We ran HSE06+BSE on cubic SrF2 (#225) and found that its E_b (lowest direct exciton) is 1.368 eV, its E_X (lowest bright state) is 7.717 eV and its BSE refractive index at 589 nm is 1.564. In the lab, it shows a refractive index of 1.43 (single crystal, at 1064 nm). When TiCoRhSi (Cmme) (1 + 1 superlattice) is calculated with GGA-PBEsol, the ρ is 7.944 g/cm³, the average distance from each atom to its closest neighbor is 2.528 Å, the unit-cell parameter a is 5.455 Å, the b-axis lattice constant is 6.702 Å, the unit cell dimension c is 5.439 Å and the average nearest-neighbor distance around Rh (CN = 12) is 2.632 Å. When PtPdNiAl (#47) is calculated with GGA-PBEsol, the V/N is 13.3 Å³ per atom. When TaNbGaC (Pc) (2 + 2 superlattice) is calculated with vdW-DF3-opt1 (remark: doubtful: it includes the strain energy of another functional's geometry), the E_form is -0.59 eV per atom. When NiPtSi (#129) is calculated with mBEEF, the calculated band gap is 0.00 eV. Experiment gives NiPtSi (P-62m) a band gap of 0 eV (metallic, no gap). We ran HSE06 on Hf2HgN (#194) and found that its V/N is 16.6 Å³ per atom. When Mg2Ag2AsP (#99) (superlattice period 1 + 1) is calculated with r²SCAN, the calculated band gap is 0.00 eV. When BaPtRuGe2 (#119) is calculated with TM (remark: doubtful: it includes the strain energy of another functional's geometry), the E_form is -0.63 eV per atom. When Ca2Pd2Al2SiGe (#6) (superlattice period 1 + 1) is calculated with GGA-PBEsol, the average DOS within approximately ±0.4 eV of the Fermi level is 0.441 states/eV per atom. We ran SevenNet-l3i5 (machine-learned potential) on LaYZn2As2O2 (#99) (superlattice period 1 + 1) and found that its E_form is -1.85 eV per atom. We ran SevenNet-0 (machine-learned potential) on RbHTe (#11) and found that its V/N is 35.2 Å³ per atom. When CdTeSe2 (C2/m) is calculated with r²SCAN, the V/N is 26.6 Å³ per atom. We ran LDA on CoNi2InSb (#187) and found that its average DOS within approximately ±0.4 eV of the Fermi level is 0.841 states/eV per atom. When PtAuNiGa (#129) (superlattice period 1 + 1) is calculated with SevenNet-l3i5 (machine-learned potential), the G_H is 34.79 GPa, the E_VRH is 97.35 GPa, the Poisson's ratio (Voigt–Reuss–Hill average) is 0.399, the polycrystalline longitudinal sound velocity is 3.809 km s⁻¹, the shear sound speed (polycrystalline) is 1.562 km s⁻¹ and the Debye temperature (elastic) is 212.7 K. When α-AgGaO2 (#166) is calculated with r²SCAN (remark: doubtful), the hole effective mass (harmonic mean over directions) is 0.716 m₀. We ran GGA-PBEsol on Ni2BC (#38) (superlattice period 1 + 1) and found that its shear sound speed (polycrystalline) is 2.574 km s⁻¹ and its Debye temperature (elastic) is 437.0 K.